Computed values

## triclinic Ge<sub>2</sub>O<sub>4</sub>S<sub>2</sub>Sn (P1)
PBE results
atomic volume: 19 Å^3/atom

## monoclinic MgO<sub>3</sub>Si (C2/m)
PBE results
remark: without LO-TO splitting
maximum zone-center phonon frequency (no LO-TO splitting): 1007 cm^-1
experiment: MgO3Si (R-3): highest zone-centre phonon 802 cm⁻¹ (powder, 293 K, Raman spectroscopy)